DFT results

Task: estimate the GGA-PBE result for Hf2Mo2CN3 in P3m1 (remark: doubtful).
Answer: density of states within about 0.4 eV of the Fermi energy 0.611 states/eV per atom

Q: What does GGA-PBE give for Ge2N2O in Cmc21?
A: The volume is 14 Å3/atom.
When Ge2N2O (Cmc21) is measured, the volume is 13.68 Å³/atom (diffraction).

Q: What does GGA-PBEsol give for SnPbSi2Ge4 in P3m1 (superlattice, 1/1 stacking)?
A: The ρ_calc is 5.486 g/cm3, the ⟨d_NN⟩ is 2.483 Å, the lattice parameter along the a axis is 4.147 Å, the c-axis length is 13.67 Å, the average distance from Sn to its 4 nearest neighbors is 2.585 Å and the average distance from Pb to its 4 nearest neighbors is 2.633 Å.

Task: estimate the PET-MAD-S 1.6 (machine-learned potential) result for HfTiWMoSi4 in Pm (superlattice, 2/2 stacking) (remark: doubtful: it relaxed to a cell whose proportions differ from the given one's by over 8%).
Answer: volume 15 Å3/atom

Q: What does GGA-PBEsol give for HgZnS2 in P3m1?
A: The effective mass of electrons is 0.07 m0.

Task: estimate the GGA-PBE result for PdPtGeSi in Pm (superlattice, 2/2 stacking).
Answer: volume 16 Å3/atom

Q: What does GGA-PBEsol give for TiPtSe2Te2 in P3m1 (2 + 2 superlattice) (remark: doubtful)?
A: The density of states within about 0.4 eV of the Fermi energy is 0.408 states/eV per atom.

Task: estimate the MACE-MPA-0 (machine-learned potential) result for PdRuCo8 in P2/c (superlattice, 2/2 stacking).
Answer: Voigt–Reuss–Hill shear modulus 96.99 GPa, E_Hill 248.7 GPa, Poisson's ratio (Hill) 0.282, isotropic aggregate V_P 5.786 km/s, transverse elastic wave velocity in the polycrystal 3.187 km/s and Debye characteristic temperature from elastic data 464.4 K